DFT results

Pb substituting for In (site 4 of 4) in In4Se3S (P3m1) (under +1% of biaxial strain in the (0001) plane, 6.25% Pb) was studied in DFT-LDA (remark: doubtful: the moment doesn't fit the electron count, so bands are partly filled on this k-mesh), where its net spin magnetisation per cell equals 0.585 Bohr magnetons and its largest local magnetic moment (spin contribution) equals 0.160 Bohr magnetons.
Within DFT-LDA, dhcp Al (P63/mmc) is found to have an electronic density of states near the Fermi level (within about 0.4 eV) of 0.421 states/eV per atom.
Within r2SCAN+rVV10, a sheet of MgCdCl4 (C2/m) (2 layers) is found to have a calculated band gap of 4.76 eV.
Within DFT (PBE), Br3PSc2 (P4/mmm, No. 123) is found to have an electronic density of states near the Fermi level (within about 0.4 eV) of 0.327 states/eV per atom.
The (11-20) surface of Pt2Si3 (P63/mmc) (3.9 Å film) was studied in PET-OMat-S (machine-learned potential), where its E_surf equals 1.08 J m-2.
Within RPBE, InAlPAs (Pmn21) is found to have an atomic volume of 25.4 Å³ per atom.
Within r2SCAN+D3(BJ), a sheet of Hf2S4Te2Zr (C2/m, No. 12) (1 layer) is found to have a conduction-band effective mass of 0.45 m₀.
A sheet of Br6Mg2Sn (C2/m, No. 12) (1 layer) was studied in r2SCAN+D3(BJ) (remark: doubtful: it includes the strain energy of another functional's geometry), where its formation energy per atom equals -1.53 eV per atom.
GeSiW (C2/m, No. 12) was studied in DFT (PBE), where its electronic density of states near the Fermi level (within about 0.4 eV) equals 0.193 states/eV per atom.
Within r2SCAN+rVV10, Bi_{Sn} (next to 2 S and 4 Se) in a sheet of GeSSe5Sn2 (1 in 6) (remark: doubtful: it includes the strain energy of another functional's geometry) is found to have a substitution energy E_sub of 1.19 eV.
The (100) face of AsSiTa (P4/nmm, No. 129) (10.4 Å film) was studied in DFT-LDA (remark: doubtful: it includes the strain energy of another functional's geometry), where its E_surf equals 2.20 J m-2.
Within PET-OMat-S (machine-learned potential), the (001) face of CrB-type BaPb (Cmcm, No. 63) (9.6 Å film) is found to have an E_surf of 0.40 J m-2.
A (111) film of metallic rhodium (about 11 Å thick, with Au for the outermost Rh) was studied in SCAN, where its work function Φ equals 5.32 eV.
The (010) face of Mg2STe (Cm, No. 8) (8.7 Å film) was studied in hybrid DFT (HSE06), where its calculated band gap equals 3.20 eV.
Within DFT (r2SCAN), Ta_{i}^{×} in Ba2LaO6Ta (Pm, No. 6) (30-atom cell) (remark: doubtful) is found to have a largest local magnetic moment (spin contribution) of 0.217 Bohr magnetons.
When Mo0.5W0.5Se2 (monolayer, P63/mmc) is measured, the optical gap is 1.57 eV (monolayer, 300 K, photoluminescence). Within SCAN, a neutral Mo vacancy in WMoSe4 (P-6m2) (24-atom cell) is found to have a calculated largest gap near E_F of 0.321 eV and a calculated HOMO-LUMO energy gap ΔE_HL of 0.000 eV.
MgPb4SnSe2S4 (Pm) was studied in DFT-LDA, where its atomic volume equals 24.7 Å³ per atom.
Within hybrid DFT (HSE06), Cl substituting for S (next to 3 Mg and 1 Zn) in Mg2CdZnS4 (R3m) (1 in 16) (remark: doubtful) is found to have a net spin magnetisation per cell of 0.499 Bohr magnetons and a largest local magnetic moment (spin contribution) of 0.101 Bohr magnetons.
The (010) face of Pt3SSe4Te (Cm, No. 8) (7.6 Å film) was studied in DFT (PBEsol), where its average distance from each atom to its closest neighbor equals 2.420 angstrom, its slab thickness between the outermost nuclei equals 6.135 angstrom and its shortest nearest-neighbor distance equals 2.232 angstrom.
PbSnSe3 (P3m1) was studied in rev-vdW-DF2, where its electronic density of states near the Fermi level (within about 0.2 eV) equals 0.250 states/eV per atom.
Within DFT-LDA, GST-124 (R3m, No. 160) is found to have an atomic volume of 29.4 Å³ per atom.
Within DFT (r2SCAN), Hf3O8Zr (P-42m, No. 111) is found to have an atomic volume of 11.0 Å³ per atom.
Within PET-OMat-S (machine-learned potential), Fe2CoNi (I-4m2) is found to have a minimum optical phonon frequency ω_min at the Γ point (imaginary modes negative) of 182.4 cm⁻¹.
The (100) surface of ZrTiO4 (C2/m) (15.2 Å film) was studied in DFT (PBEsol), where its average distance from each atom to its closest neighbor equals 1.962 angstrom, its slab thickness between the outermost nuclei equals 14.06 angstrom and its shortest nearest-neighbor distance equals 1.898 angstrom.
Within DFT (PBEsol), GeSi3 (R3m, No. 160) is found to have an atomic volume of 20.6 Å³ per atom.
Within DFT (r2SCAN), the (001) face of monoclinic nickel diphosphide (7.3 Å film) is found to have an E_surf of 1.81 J m-2.
Within PET-OMAD-S (machine-learned potential), the (001) surface of diamond cubic Si (Fd-3m) (5.4 Å film, hydrogen-capped) is found to have a surface formation energy with respect to the bulk and H2 molecules of 0.413 J m-2.
Within PBE+D3(BJ), a sheet of PtS2Se2Sn (Pm, No. 6) (3 layers) (remark: doubtful) is found to have a conduction-band effective mass of 0.90 m₀.
AuFeSe2 (R3m, No. 160) was studied in SevenNet-0 (machine-learned potential), where its atomic volume equals 23.5 Å³ per atom.
V_{Na}^{×} in sodium aluminum iodide (Pnma, No. 62) (24-atom cell, from the pure elements) was studied in DFT (r2SCAN), where its ΔE_f equals 3.84 eV.
Within DFT (PBEsol), Ga_{Si} in alpha-ThSi2-type lanthanum disilicide (1 in 20) is found to have an electronic density of states near the Fermi level (within about 0.4 eV) of 0.494 states/eV per atom.
Within DFT (PBE), Cu_{Zn} in wurtzite zinc monoselenide (under +2% of biaxial strain in the (0001) plane, 8.33% Cu) (remark: doubtful) is found to have a net spin magnetisation per cell of 0.000 Bohr magnetons and a largest local magnetic moment (spin contribution) of 0.000 Bohr magnetons.